Simulation summary

When MnNi2Sb (Fm-3m) is measured, the volume is 13.50 Å³/atom (diffraction). With PET-OMat-S (machine-learned potential), we obtain for L21 MnNi₂Sb a volume of 14 Å³ per atom.
Measurements on unstrained WO3 (P21/c) find a smallest direct gap of 3.5 eV (direct optical gap, photoelectrochemical). Calculations on WO3 in Cmcm (+1.5% shear strain between [001] and [100]) with HSE06@PBE yield a calculated smallest direct gap of 3.018 eV.
When GaN5O14 (C2) at ambient pressure is measured, the volume is 12.78 Å³/atom (173 K, diffraction). Calculations on GaN₅O₁₄ in I4̄ (4.5 GPa) with r²SCAN+D3(BJ) yield a volume of 10 Å³ per atom.
With vdW-DF, we obtain for TiHfPb₂O₆ in Pmm2 (remark: doubtful) an electron effective mass of 1.24 electron masses.
With PBE+U, we obtain for Gd3Ag2Cd6 in Im-3m a volume of 24 Å³ per atom.
With vdW-DF-C09, we obtain for AlAg₂Mg in Fm3̄m a volume of 17 Å³ per atom.
With rSCAN, we obtain for hcp ruthenium in P6₃/mmc (biaxially strained by +0.75% in the (101̄0) plane) a density of states within about 0.2 eV of the Fermi level of 0.799 states/eV per atom and a mean Fermi velocity of 6.588 10⁵ m/s.
Calculations on SnPbSe₂ in Pmm2 with CHGNet 0.3.0 (machine-learned potential) (remark: doubtful; without LO-TO splitting) yield a highest zone-center phonon of 74 cm⁻¹.
In the lab, Bi2Te1.5S1.5 (alloy, R-3m) shows a band gap of 0.2 eV (ARPES at 10-80 K). With PBE0, we obtain for Bi₄S₃Te₃ in R3m a calculated band gap of 1.2 eV.
Calculations on CdHg2ZnTe4 in Pmm2 (-2.4% uniaxial strain along [001]) with GGA-PBE yield a volume of 35 Å³ per atom.
Calculations on Cu₅Ta in P6₃22 with GGA-PBE (remark: doubtful: the average over energy may be far from the value at the Fermi level itself, and can even change the other way) yield a density of states within about 0.4 eV of the Fermi level of 0.564 states/eV per atom.
With r²SCAN+D3(BJ), we obtain for SnSiSSe₃ in P3m1 a formation energy of -0.4 eV per atom.
Calculations on Mn2NiAgAl4 in Pmmm with GGA-PBEsol yield a density of states within about 0.2 eV of the Fermi level of 0.402 states/eV per atom, a spin polarisation near the Fermi level of -18.66 % and a largest spin moment on one atom of 2.233 μB.
Experiment gives unstrained MnFeAs (Cu2Sb type, P4/nmm) an ordered moment of 3.6 μB (for Mn, M(II) site, mainly Mn). With LAK, we obtain for MnFeAs in P-62m (+2% biaxial strain in the (0001) plane) a density of states within about 0.2 eV of the Fermi level of 0.375 states/eV per atom, a spin polarisation near the Fermi level of 29.04 % and a largest spin moment on one atom of 3.438 μB.
With DFT-LDA, we obtain for a sheet of FeI2 a density of states within about 0.2 eV of the Fermi level of 1.303 states/eV per atom, a spin polarisation near the Fermi level of -94.47 % and a largest spin moment on one atom of 3.229 μB.
Measurements on CaBa2TeO6 (perovskite-type, Fm-3m) find a density of 6.04 g/cm³ (X-ray density). With GGA-PBEsol, we obtain for CaBa₂TeO₆ in I4/m a density of 6.083 g/cm³ and a lattice constant a of 5.915 Å.
Calculations on MgB₂Cl₈ in P3̄m1 with r²SCAN (remark: doubtful: it includes the strain energy of another functional's geometry) yield a formation energy of -1.2 eV per atom.
Calculations on Ca₃CTe in Pm3̄m ([001] axis strained uniaxially by -2.25%) with GGA-PBEsol yield a volume of 24 Å³ per atom.
As measured, Si (Fd-3m) has a volume of 20.02 Å³/atom (298 K, diffraction). With PET-OMat-S (machine-learned potential), we obtain for diamond cubic silicon a volume of 20 Å³ per atom.
When unstrained S (native sulfur, Fddd) is measured, the band gap is 2.6 eV (approximate). With HSE06@PBE, we obtain for S in P3121 (+2.4% biaxial strain in the (11-20) plane, other dimensions held) a calculated band gap of 2.6 eV.
Calculations on NbScBa₂O₆ in Pmm2 with GGA-PBEsol (remark: without LO-TO splitting) yield a highest zone-center phonon of 734 cm⁻¹.
Calculations on Mg₂SbS₂ in P6₃/mmc with PBE+D3(BJ) (remark: without LO-TO splitting) yield a highest zone-center phonon of 402 cm⁻¹.
With GGA-PBEsol, we obtain for Zn₃CdO₄ in P4̄3m (remark: doubtful: the gap is so narrow that the bands may be inverted) an electron effective mass of 0.06 electron masses.
With GGA-PBEsol, we obtain for Ga4Al2P3As3 in P3m1 (-1% uniaxial strain along [11-20]) a hole mass (harmonic mean over directions) of 0.223 m_e, an energy relative to the unstrained cell of 0.883 meV/atom and a uniaxial stress, positive in tension of -1.247 GPa.
With GGA-PBE, we obtain for Mg₂Pt in Fm3̄m a volume of 21 Å³ per atom.
With GGA-PBEsol, we obtain for molybdenum mononitride in P6₃/mmc (biaxially strained by -0.8% in the (0001) plane) a strain normal to the (0001) plane of 0.458 %.
In experiments on BN (F-43m) at ambient pressure, the volume is 5.91 Å³/atom (diffraction). With GFN1-xTB (tight binding), we obtain for boron nitride in P6̄m2 (0.5 GPa) a volume of 9 Å³ per atom.
Calculations on ScIn2AlO6 in P-6m2 with GGA-PBEsol (remark: doubtful: it includes the strain energy of another functional's geometry) yield a formation energy of -2.4 eV per atom.
Calculations on Ga₂In₆Te₇S in Amm2 with GGA-PBEsol yield a volume of 29 Å³ per atom.
Calculations on HZO in P4̄m2 with rev-vdW-DF2 yield a volume of 11 Å³ per atom.
Calculations on GaInO₃ in R32 (biaxially strained by -2.4% in the (0001) plane) with RPBE (remark: doubtful) yield a hole mass (harmonic mean over directions) of 2.576 m_e.
Calculations on A15 Ta₃Si in Pm3̄n with WC yield a density of states within about 0.2 eV of the Fermi level of 1.074 states/eV per atom.